monoclinic manganese metasilicate (#14) by vdW-DF-cx -> average volume per atom 11.5 Å3/atom [experimental value: volume 11.39 Å³/atom (diffraction)]
orthorhombic lanthanum nickel carbide (#38) by BEEF-vdW -> speed of sound for longitudinal waves 5.86 km s⁻¹, transverse sound velocity vt 3.35 km s⁻¹, θD 454 K [experimental value: Debye temperature 450 K (orthorhombic Amm2, ceramic, calorimetric, specific heat)]
C15 cerium dialuminide by revPBE+D3 -> magnetic moment per atom 0.28 μB/atom
FePS3 (C2/m) by r2SCAN+rVV10 -> Fe spin moment 3.43 μB [experimental value: ordered moment 4.52 μB (monoclinic layered, single crystal, for Fe, 2 K, single-crystal neutron diffraction)]
cotunnite (lead chloride) (#62) by HSE06 hybrid DFT -> unit-cell parameter a 7.776 Å, b lattice parameter 4.538 Å, lattice parameter c 9.325 Å [experimental value: a = 7.605 Å (compiled crystal data, on the paper's own axes)]
δ-dinickel silicide by revTPSS -> average volume per atom 10.5 Å3/atom [experimental value: volume 10.87 Å³/atom (diffraction)]
rock-salt KCl (Fm-3m) by r2SCAN0 -> maximum Gamma-point phonon wavenumber with the LO-TO correction 211 cm⁻¹, Γ-point LO phonon wavenumber 211 cm⁻¹ [experimental value: zone-centre LO phonon 212 cm⁻¹ (NaCl structure, electric-field-induced Raman)]
tetragonal Na2ZnGe2Se6 (#140) by RPBE -> unit-cell parameter a 8.236 Å, lattice parameter c 19.384 Å [experimental value: a = 7.757, c = 18.734 Å (293 K, diffraction)]
L12 LaPd3 (#221) by revTPSS -> average volume per atom 18.0 Å3/atom [experimental value: volume 18.98 Å³/atom (diffraction)]
CsCl-type thallium iodide by BEEF-vdW -> unit-cell parameter a 4.357 Å [experimental value: a = 4.211 Å (high-temperature cubic, powder, 293 K, metastable at room temperature, X-ray diffraction)]
rhombohedral cesium germanium chloride (#160), structure from r2SCAN with the rVV10 vdW correction by QSGW with the vertex -> computed electronic band gap 3.64 eV
LaRu4Sb12 (Im-3) by HSEsol -> bulk modulus K 119 GPa [experimental value: bulk modulus 98 GPa]
alpha-uranium disilicide by vdW-DF3-opt2 -> average volume per atom 17.8 Å3/atom [experimental value: volume 18.14 Å³/atom (diffraction)]
Mn2O3 (Pbca) by PBE+D3 (remark: D3 may have made this false; in its own antiferromagnetic order) -> magnetic moment per atom 0.00 μB/atom
NaH3Se2O6 (P21/c) by r2SCAN+D4 -> unit-cell parameter a 5.774 Å, b lattice parameter 4.761 Å, lattice parameter c 11.550 Å, β 118.50 degrees
reedmergnerite (NaSi3BO8) by vdW-DF3-opt2 -> unit-cell parameter a 6.838 Å, b lattice parameter 7.195 Å, lattice parameter c 7.463 Å, angle between the b and c axes 115.65 degrees, β 100.64 degrees, unit-cell parameter γ 106.88 degrees [experimental value: a = 7.839, b = 12.373, c = 6.807 Å (triclinic feldspar, B ordered in T1o, single crystal, 300 K, C-1 setting, single-crystal X-ray diffraction, on the paper's own axes)]